DFT results

Crystal	Space group	System	experimental value	Functional	Cell volume per atom [Å³/atom]
RbLiS	P-6m2	-	RbLiS (P4/nmm): volume 23.67 Å³/atom (diffraction)	DFT-PBEsol	25
MgLu2O4	Imma, orthorhombic	-	-	DFT-PBEsol	13
Cu2AgC3N3S3	Cm	-	-	DFT-r2SCAN	19
HfZrZn2	Fm-3m	-	-	DFT (LDA)	17
ordered Hg0.5Zn0.5S	Pna21, orthorhombic	under biaxial strain of +2% in the (001) plane	-	PET-MAD-S 1.6 (machine-learned potential)	23
LiGaGe	F-43m	-	LiGaGe (P63mc): volume 17.07 Å³/atom (diffraction)	SevenNet-0 (machine-learned potential)	18
SrB2ZrS3O3	P1	-	-	DFT-r2SCAN	17
ordered AlGe0.5Si0.5	Cm, monoclinic	-	-	DFT (LDA)	17
HfAuAg	I4mm, tetragonal	-	-	vdW-DF-C09	18
SnHg2Cd2S5	Imm2, orthorhombic	-	-	DFT-r2SCAN	27
Ag2ZrCl6	R-3, rhombohedral	under biaxial strain of +2% in the (0001) plane	-	HSE06+D3(BJ)	25
Mg7In	Fm-3m, cubic	-	-	DFT (LDA)	22
ordered RbMg0.5Cd0.5As	P-4m2, tetragonal	-	-	DFT (LDA)	27
In3AlPN3	P3m1, trigonal	-	-	DFT (LDA)	16
orthorhombic CdP2	-	under biaxial strain of -1.2% in the (001) plane	unstrained CdP2 (Pna21): volume 23.07 Å³/atom (diffraction)	DFT-r2SCAN	23
BaSrSn	F-43m	-	-	PET-MAD-S 1.6+D3(BJ) (machine-learned potential)	46
Ca2SeTe	P-6m2	-	-	PET-OMAD-S (machine-learned potential)	35
ScZrSi2Bi2	P4mm, tetragonal	-	-	DFT (LDA)	21
rutile SnO2	P42/mnm	+3.6% biaxial strain in the (110) plane	unstrained SnO2 (P42/mnm): volume 11.91 Å³/atom (diffraction)	DFT-PBEsol	13
Mg3Ga2O6	R3m	-2.4% biaxial strain in the (0001) plane	-	DFT-r2SCAN	11
Ba4GeP	P4/mmm	-	-	DFT-PBEsol	38
scheelite-type ScVO4	I41/a	-	ScVO4 (I41/amd): volume 11.79 Å³/atom (296 K, diffraction)	mBEEF	11
VPdS2	P-6m2, hexagonal	-	-	AM05	15
CoPtBr6	R-3	-	-	DFT-HSE06	26